{"compound": "gallium aluminum nitride Ga5AlN6", "space_group": "Cm", "method": "GFN1-xTB (tight binding)", "volume [Å³/atom]": 12.9}
{"compound": "WSiC2", "space_group": "P3m1", "method": "DFT-PBEsol", "density of states within about 0.2 eV of the Fermi level [states/eV per atom]": 0.389}
{"compound": "yttrium scandium oxide YScO3", "space_group": "P3m1", "method": "WC", "volume [Å³/atom]": 12.0}
{"compound": "zirconium titanium arsenide ZrTiAs2", "space_group": "P-6m2", "system": "P-6m2 ordering, 27% unlike pairs", "method": "BLYP", "volume [Å³/atom]": 20.0}
{"compound": "SnSi7C8", "space_group": "Pm", "system": "[010], [001] shear strain component = +2.25%", "method": "DFT-PBE", "computed smallest direct gap [eV]": 1.582}
{"compound": "zinc oxide ZnO", "space_group": "P42/mmc", "method": "SevenNet-0 (machine-learned potential)", "volume [Å³/atom]": 12.3, "expt.": "ZnO (P63mc): volume = 11.80 Å³/atom (diffraction)"}
{"compound": "Co3Ir2Si10", "space_group": "R-3m", "method": "PET-OMat-S (machine-learned potential)", "energy of formation [eV/atom]": -0.45}
{"compound": "titanium fluoride TiF3", "system": "freestanding sheet, both in-plane lattice constants changed by +1%", "method": "DFT-PBEsol", "computed band gap [eV]": 0.00}